First-principles data

AsAlO3 (R3m), at 4.5 GPa
functional: PBE
theoretical minimum direct band gap: 4.424 eV

IrSn2 (Fm-3m), external pressure of 3 GPa
functional: PET-OMat-S (machine-learned potential)
mean atomic volume: 22 Å³/atom
measured: IrSn2 (Fm-3m) at ambient pressure: volume 21.22 Å³/atom (diffraction)